With r²SCAN, we obtain for NiPS (Pmn21) a volume of 15 A^3/atom. Experiment gives NiPS (P213) a volume of 14.16 Å³/atom (diffraction).

With r²SCAN, we obtain for RbVMoO6 (Cc) a formation energy of -2.3 eV per atom.

With r²SCAN+rVV10, from the optical spectrum, we obtain for MgCuGe (No. 62) an ωp,intra of 4.97 eV.

Calculations on K₃Li₂Th₃P₄ (No. 166) with r²SCAN+rVV10 yield a crystal density of 4.20 g cm⁻³, a crystal binding energy relative to isolated atoms of 4.29 eV per atom and a DOS(EF) of 0.518 per eV per atom.

Calculations on sulvanite-type Cu3TaS4 (P-43m) (temperature: 300, bands: hse06, carriers: electrons, doping: 19) with r²SCAN's bands fitted to HSE06's (with spin-orbit coupling) yield an electronic band gap used (HSE06 hybrid functional, spin-orbit effects included) of 2.93 eV.

Calculations on cadmium(II) thiocyanate (No. 12) with r²SCAN, of the electrons alone yield an optical birefringence of 0.433 and an index of refraction (n) of 1.852.

Calculations on Ca₂Pd₂Ag (No. 71) with r²SCAN yield a r2SCAN electron-phonon resistivity at 300 K in the lowest-resistivity direction of 5.89 μΩ cm, a ratio of the largest to the smallest principal resistivity calculated with r2SCAN of 1.65, a phonon-limited resistivity at 77 K from the Ziman formula (r2SCAN) of 1.43 μΩ cm, a phonon-limited temperature coefficient of resistivity α (r2SCAN, 300 K) of 0.347 % per K, a Drude relaxation time at 300 K (r2SCAN) of 29.7 fs and a ħω_p (r²SCAN) of 4.80 eV.

With HSE, we obtain for magnesium metaborate (No. 60) a formation energy of -2.6 eV per atom.

With r²SCAN+D4, we obtain for Li₂BiSBr₃ (No. 156) a magnetization M of 0.0 μB per atom.

Calculations on Li2CdSiO4 (I-42m) with r²SCAN, of the electrons alone, at long wavelengths yield an index of refraction (n) of 1.766 and an optical birefringence of 0.058.

With HSE, we obtain for SrCaCdO₃ (No. 12) a magnetization M of 0.0 μB per atom.

With r²SCAN+rVV10, we obtain for BaYCuTe₃ (No. 63) a lowest optical phonon frequency ω_opt(Γ) of 37 1/cm and a max. Gamma-point phonon frequency (incl. LO/TO splitting) of 200 1/cm.

Calculations on BiCuO2 (C2/m) with GGA-PBEsol yield a crystal density of 7.51 g cm⁻³.

Calculations on rhenium sulfide selenide (No. 2) with r²SCAN+rVV10 yield an effective mass of electrons of 0.78 mₑ.

Calculations on SrZn₂P₂ (No. 164) with r²SCAN yield a r2SCAN-calculated ε_inf of 9.52.

With anisotropic Eliashberg theory in r²SCAN, we obtain for Sc₂MoB₆ (No. 191) a Tc (anisotropic Eliashberg, r2SCAN) of 0.0 K.

Calculations on CaY2SbPo2 (P-3m1) with r²SCAN+rVV10 yield a current spin polarisation (positive for majority spin) of 0.0 %.

With r²SCAN+D4, we obtain for PtHf2N2I4 (C2/m) a magnetization M of 0.0 μB per atom.

Calculations on HgZn₃O₄ (No. 15) with HSE yield a calculated bandgap of 2.3 eV.

With r²SCAN, we obtain for thortveitite-type YDS a crystal density of 4.01 g cm⁻³, an energy relative to competing phases of -23 meV atom⁻¹ and a crystal binding energy relative to isolated atoms of 6.91 eV per atom. When it is measured, the density is 4.02 g/cm³ (β, theoretical (X-ray) density).

With vdW-DF-cx, we obtain for TlF (P4/nmm) a volume of 21 A^3/atom. As measured, it has a volume of 21.91 Å³/atom (diffraction).

With r²SCAN+rVV10, we obtain for KPb₂Br₅ (No. 140) a volume of 31 A^3/atom.

With r²SCAN, we obtain for Cu5Te2Br (P212121) a volume of 19 A^3/atom.

With r²SCAN, we obtain for BaCO3 (P63mc) a volume of 15 A^3/atom. In experiments on BaCO3 (Pnma), the volume is 15.19 Å³/atom (diffraction).

Calculations on scandium oxychloride (No. 59) with r²SCAN+D4, averaged at 300 K yield an average hole effective mass of 2.12 mₑ.

Calculations on Ca2CuZn (Pmma) with r²SCAN+rVV10, from the Fermi surface yield an average plasma frequency of 4.22 eV.

Calculations on Li₃Si (No. 194) with r²SCAN yield a crystal density of 1.32 g cm⁻³, an energy relative to competing phases of 138 meV atom⁻¹, a crystal binding energy relative to isolated atoms of 2.48 eV per atom and a DOS(EF) of 0.38 per eV per atom.

With r²SCAN, we obtain for monoclinic lithium metaborate (remark: without LO-TO splitting) a highest phonon wavenumber at q = 0 (without LO–TO splitting) of 1491 1/cm.

Calculations on LiGa₂SbSe₂ (No. 119) with r²SCAN+rVV10 yield a formation energy of -0.7 eV per atom.

With r²SCAN+rVV10, we obtain for KTh₂Te₆ (No. 38) a crystal density of 6.57 g cm⁻³, an energy relative to competing phases of -33 meV atom⁻¹, a crystal binding energy relative to isolated atoms of 4.49 eV per atom and a DOS(EF) of 0.09 per eV per atom.

With r²SCAN+D4, averaged at 300 K, we obtain for Ge₂Te₃I₄ (No. 166) an average hole effective mass of 0.88 mₑ.

Calculations on YSBr (No. 59) with HSE yield a calculated bandgap of 3.9 eV.